Calculated properties

According to TASK, Na₂CN₂ [#12] (under biaxial strain of +2% in the (001) plane, other dimensions fixed) (remark: doubtful) has a hole mass (harmonic mean over directions) of 2.473 m_e.
At the SevenNet-0 (machine-learned potential) level, TiCu2 [Cmcm] (+1.5% uniaxial strain along [001]) shows a volume of 13.4 Å³ per atom.
According to rSCAN, Ca₃STe₂ [#164] has an electron effective mass of 0.39 electron masses.
At the MACE-MPA-0 (machine-learned potential) level, Ni₃Mo₂CoGeSi₅ [#99] shows a formation energy of -0.29 eV per atom.
According to mBEEF, infinite-layer NiYO₂ has a density of states within about 0.2 eV of the Fermi level of 0.135 states/eV per atom and a spin polarisation near the Fermi level of 33.70 %.
According to TASK, Li2BaSiO4 [I-42m] (-2% biaxial strain in the (100) plane) has a calculated smallest direct gap of 7.266 eV.
According to rev-vdW-DF2, ordered Hf₀.₅Zr₀.₅S₀.₂₅Se₁.₇₅ [#156] has a volume of 24.7 Å³ per atom.
According to r2SCAN meta-GGA, Ga₅N₃As₂ [#8] has a formation energy of -0.33 eV per atom.
According to r2SCAN meta-GGA, AlPtCoTi [#51] (+1.5% axial strain in the [010] direction) has a density of states within about 0.2 eV of the Fermi level of 0.644 states/eV per atom, an energy relative to the unstrained cell of 1.250 meV/atom and a uniaxial stress, positive in tension of 1.766 GPa.
At the r2SCAN meta-GGA level, CrWO₆ [#129] (5 GPa) shows a lattice constant a of 5.088 Å, a lattice constant c of 8.032 Å, a density of 5.301 g/cm³, a mean distance to the nearest neighbour of 1.749 Å, a shortest distance from O to its first shell of neighbours of 1.607 Å and a longest distance from O to its first shell of neighbours of 1.852 Å.
According to SevenNet-0 (machine-learned potential), NdGdO₂ [#166] has a formation energy of -2.82 eV per atom.
According to MACE-MPA-0 (machine-learned potential), Re₃Si [#225] has a formation energy of 0.10 eV per atom. In experiments on Re3Si (phase not stated), the formation enthalpy is -12.6 kcal/mol, or -0.137 eV/atom (298 K).
At the WC level, marcasite-type FeSe₂ [#58] shows a lowest optical phonon at the zone centre (negative if imaginary) of 144.9 cm⁻¹.
According to DFT (PBEsol), MnCs₂F₄ [#139] has a formation energy of -2.54 eV per atom.
At the DFT (PBEsol) level, CrSi₂ [#123] (remark: not the ground state) shows a bulk modulus of 160 GPa. When CrSi2 (P6222) is measured, the bulk modulus is 172 GPa (single crystal).
At the DFT (PBEsol) level, CoHfGe₂ [#129] shows a bulk modulus of 145 GPa.
At the BEEF-vdW level, Pd₁₀VHf [#12] (remark: doubtful) shows a volume of 15.8 Å³ per atom.
At the DFT (PBEsol) level, CoCr₈ [#139] (+2.4% axial strain in the [100] direction) shows a volume of 11.2 Å³ per atom.
According to r2SCAN meta-GGA, CuTa [#11] has a transverse speed of sound in a polycrystal of 1.983 km/s and an elastic Debye temperature of 271.1 K.
According to DFT-LDA, GaMnMo₄Se₈ [#216] (biaxially strained by -3% in the (111) plane) has a density of states within about 0.4 eV of the Fermi level of 0.496 states/eV per atom, a spin polarisation near the Fermi level of -54.62 % and a largest spin moment on one atom of 2.475 μB.
At the r2SCAN meta-GGA level, ordered Mg₀.₂Cd₀.₄Zn₀.₄O [#1] (biaxially strained by -2% in the (001) plane) (remark: doubtful) shows a hole mass (harmonic mean over directions) of 0.602 m_e.
At the rVV10 level, C17H22B10 [P-1] (at 6 GPa) (remark: doubtful: the cell isn't fully relaxed) shows an electron effective mass of 2.52 electron masses.
At the r2SCAN+D3(BJ) level, ordered HfSe₁.₈Te₀.₂ [#156] (biaxially strained by -2% in the (0001) plane) shows a volume of 24.8 Å³ per atom.
At the HSE06 hybrid DFT level, ZnLiCsTe₂ [#119] (remark: doubtful: it includes the strain energy of another functional's geometry) shows a formation energy of -1.02 eV per atom.
At the DFT (PBEsol) level, ordered Sc₀.₂₅In₀.₅Al₀.₂₅N [#123] shows a calculated band gap of 0.84 eV.
According to DFT (PBEsol), LiAgPb2Cl6 [R3] has a volume of 25.5 Å³ per atom.
According to RPA@r2SCAN, HgCN₂ [#166] has a formation energy of 0.62 eV per atom. As measured, HgCN2 (phase not stated) has a formation enthalpy of 276 kJ/mol (298 K).
At the HSE03 level, Zr3Ru3Si2Ge [P-62m] (P-62m order with 42% unlike pairs) shows a calculated band gap of 0.00 eV.
At the DFT (PBEsol) level, CaMgHg2Al2 [P-3m1] shows a formation energy of -0.30 eV per atom.
According to TM, Mg2Ni2Si3 [C2/m] (-2% uniaxial strain along [100]) has a density of states within about 0.2 eV of the Fermi level of 0.295 states/eV per atom.
According to HSE06 hybrid DFT, CuAu₂Sb [#123] (remark: doubtful: it includes the strain energy of another functional's geometry) has a formation energy of 0.07 eV per atom.
According to r2SCAN meta-GGA, AlPtLi₂ [#216] has a bulk modulus of 90 GPa.